TlFeCrO5 (space group Ima2); r²SCAN+U; volume per atom: 17.4 Å³/atom
orthorhombic Co<sub>2</sub>F<sub>5</sub> (space group Immm); r²SCAN+U; volume per atom: 12.7 Å³/atom
K2HgTe2 (space group I4/mmm); r²SCAN+rVV10; volume per atom: 44.5 Å³/atom
hexagonal MoB<sub>2</sub> (space group P6<sub>3</sub>/mmc), spin-unpolarized; DFT-r2SCAN; volume per atom: 9.5 Å³/atom; vs measured: MoB2 (P6/mmm): volume = 8.27 Å³/atom (diffraction)
orthorhombic CsFe<sub>2</sub>TeSe<sub>2</sub> (space group Cmcm); r²SCAN+rVV10; volume per atom: 29.1 Å³/atom
full-Heusler Fe<sub>2</sub>NbGa, spin-unpolarized; DFT-r2SCAN; volume per atom: 12.6 Å³/atom
CsBaI3 (space group Pnma); r²SCAN+rVV10; volume per atom: 47.6 Å³/atom
NaRuSb (space group P4/nmm), no spin; DFT-r2SCAN; volume per atom: 22.3 Å³/atom
orthorhombic Li<sub>2</sub>CoSe<sub>2</sub> (space group Pmma); DFT-r2SCAN; volume per atom: 20.2 Å³/atom
tetragonal ZnCN<sub>2</sub> (space group I-42d); r²SCAN+D4; volume per atom: 12.9 Å³/atom; vs measured: volume = 13.16 Å³/atom (293 K, diffraction)
tetragonal KFeCoP<sub>2</sub> (space group I-4m2); DFT-r2SCAN; volume per atom: 18.0 Å³/atom
trigonal CsSb (space group P3<sub>1</sub>21); HSEsol; volume per atom: 48.4 Å³/atom; vs measured: CsSb (P212121): volume = 46.16 Å³/atom (diffraction)